Simulation summary

r2SCAN+rVV10 predicts that CuAuSn2Se4 in Fmm2, no. 42 has a states at the Fermi level of 0.47 per eV per atom.
r2SCAN+rVV10 gives C3H11N11O3 in P-1, no. 2 an energy above hull of 435 meV/atom, a cohesive energy of 3.98 eV/atom and a density of 1.65 g/cm³.
r2SCAN gives DyVO4 in I41/amd a quadrupole coupling size (O) of 1.20 MHz and a highest NQR line (O) of 0.332 MHz.
r2SCAN+rVV10 predicts that Ba6Sn7S20 in C2/c, no. 15 has a volume of 27.4 Å³ per atom. Experimentally, it has a volume of 27.28 Å³/atom (293 K, diffraction).
r2SCAN predicts that Ba5P in C2/m, no. 12 has a net magnetic moment of 0.00 μB per atom.
r2SCAN+rVV10 predicts that Y4PTe2Se in P2/m, no. 10 has an absorption of a small sphere in water (400 to 700 nm) of 20 μm²/μm³ and an absorption of a small sphere in water (700 to 1350 nm) of 13 μm²/μm³.
r2SCAN+rVV10 predicts that C10H5ClO3 in P-1, no. 2 has a mean Bader charge (C) of 0.31 e, a mean Bader charge (H) of 0.12 e, a mean Bader charge (O) of -1.19 e and a mean Bader charge (Cl) of -0.19 e.
r2SCAN predicts that YPt3Ga6 in P21/m has a states at the Fermi level of 0.31 per eV per atom.